Simulation summary

[vdW-DF-cx] GaAl4PAs4 (100) [No. 44], 8.0-Å-thick slab: IP = 5.5 eV
[HSE] MgZnSi2O6 [No. 15]: ΔEf = -2.7 eV atom⁻¹
[r²SCAN] Rb3LaCl6 [R-3], Ba substituting for La, 1 in 4: substitutional energy = 4.1 eV
[GGA-PBEsol] Sc3RhCo2 (101) [No. 123], 5.9-Å-thick slab: vacuum work function = 3.5 eV
[r2SCAN+D3(BJ)] UWC2 (001) [No. 62], 11.0-Å-thick slab: density of states within about 0.2 eV of the Fermi energy = 0.957 states/eV per atom
[r²SCAN] Pd3Sn4 (10-11) [No. 166], 3.7-Å-thick slab: vacuum work function = 4.3 eV
[r²SCAN] CdGa6N2P5 [No. 44], two dopants in close proximity: minimum Cd–Cd separation = 3.653 Å
[r²SCAN] RuCo2Ni [No. 25], Al_Co center (next to 6 Co, 2 Ni and 4 Ru), substitution level 1/16: density of states within about 0.4 eV of the Fermi energy = 0.910 states/eV per atom, spin polarization P close to the Fermi level = -22.54 %, total spin magnetic moment of the cell = 39.04 μ_B, largest atomic spin magnetic moment = 2.013 μ_B
[HSE12s] NbIrCo2 [No. 123], Vac_Co (q = 0) center, supercell of 32 atoms: density of states within about 0.4 eV of the Fermi energy = 0.283 states/eV per atom
[PET-OMat-S (machine-learned potential)] Ga5AlSb6 [No. 25], Sn_Ga center (site 2 of 3), substitution level 1/10: substitutional energy = 0.6 eV
[r2SCAN+rVV10] RuCo3CuAl3 [P4mm], neutral Al vacancy (next to 9 Al, 1 Co and 4 Ru), 32-atom cell, from the pure elements (remark: doubtful: it includes the strain energy of another functional's geometry): formation energy = 3.0 eV
[HSE12+SOC] ThNCl (101) [No. 129], 10.5-Å-thick slab: CBM depth below vacuum = 1.8 eV
[r²SCAN] Ga2AlP3 (010) [No. 9], 17.3-Å-thick slab: surface formation energy = 1.0 J/m^2
[GGA-PBEsol] Mg5S3TeSe [Imm2]: longitudinal acoustic velocity (polycrystalline average) = 5.958 km s⁻¹, shear sound speed (polycrystalline) = 3.553 km s⁻¹, Debye temperature ΘD from the average sound velocity = 434.0 K
[rVV10] HSbS2 [P-1], neutral Sb-on-S antisite (next to 1 H), 32-atom cell, from the pure elements: formation energy = 2.0 eV
[r2SCAN+rVV10] SrIn5 [No. 216], In_i (q = 0) center, supercell of 24 atoms: density of states within about 0.4 eV of the Fermi energy = 0.439 states/eV per atom
[r2SCAN+rVV10] LaIrO4 [P21/c], (001) surface, 11.1 Å film: density of states within about 0.2 eV of the Fermi energy = 0.531 states/eV per atom
[PBEsol+DMFT] Co2Si3 [No. 164]: largest persistent d-electron local moment in the paramagnet = 0.072 μ_B, largest instantaneous d-electron local moment = 1.288 μ_B, quasiparticle mass renormalization = 1.169
[GGA-PBEsol] lacroixite (NaAlPO4F), Vac_F (q = 0) center, supercell of 48 atoms: total spin magnetic moment of the cell = 1 μ_B, largest atomic spin magnetic moment = 0.052 μ_B
[PET-OMAD-S (machine-learned potential)] Au5Cu3 [No. 65], Vac_Cu (q = 0) center (next to 10 Au and 2 Cu), gold-rich, 32 atoms/cell: formation energy = 0.5 eV
[GGA-PBEsol] KIrS2 (11-20) [No. 166], 7.4-Å-thick slab: surface formation energy = 1.0 J/m^2
[LDA] VNi3 [Pmmn], (100) surface, 4.0 Å film: theoretical band-gap energy = 0.0 eV
[GAM] InGa5AlAs7 [No. 160], Vac_Ga (q = 0) center (site 2 of 5), supercell of 42 atoms (remark: doubtful: the moment doesn't fit the electron count, so bands are partly filled on this k-mesh): total spin magnetic moment of the cell = 1.433 μ_B, largest atomic spin magnetic moment = 0.156 μ_B
[GGA-PBEsol] PdAg2GaF6 (110) [No. 2], 12.9-Å-thick slab (remark: doubtful: the cells may differ in a second way, such as a distortion that only some of them made, so their differences needn't come from the stated change): vacuum work function = 6.3 eV
[HSEsol] CoCu7 [No. 11]: density of states within about 0.4 eV of the Fermi energy = 0.224 states/eV per atom, spin polarization P close to the Fermi level = -6.34 %, largest atomic spin magnetic moment = 2.162 μ_B
[HSE12] MoSi2-type Ti2Pd, W_Ti center, substitution level 1/18: density of states within about 0.4 eV of the Fermi energy = 0.432 states/eV per atom
[SevenNet-l3i5 (machine-learned potential)] Sc2Te3 [No. 11]: ΔEf = -1.2 eV atom⁻¹
[optB88-vdW] Al5BN3As3 [No. 156], Se_As center (site 3 of 3), substitution level 1/12 (remark: doubtful: it includes the strain energy of another functional's geometry): substitutional energy = -0.4 eV
[MACE-MPA-0 (machine-learned potential)] SnGe2Si3N8 [No. 44], C_N center (next to 2 Ge and 2 Si), substitution level 1/16: substitutional energy = 2.3 eV
[HSE] Mn2ZnGa (110) [No. 225], 8.3-Å-thick slab: density of states within about 0.2 eV of the Fermi energy = 0.346 states/eV per atom, largest atomic spin magnetic moment = 4.363 μ_B
[r²SCAN] Au2AgCuIn2 [No. 115], Cu_i (q = 0) center, supercell of 24 atoms: largest displacement of a host atom = 0.169 Å
[HSE] KBiS2 [P-3m1], (10-10) surface, 10.5 Å film: theoretical band-gap energy = 2.2 eV [expt.: bulk KBiS2 (R-3m): band gap = 1.55 eV (powder, diffuse reflectance)]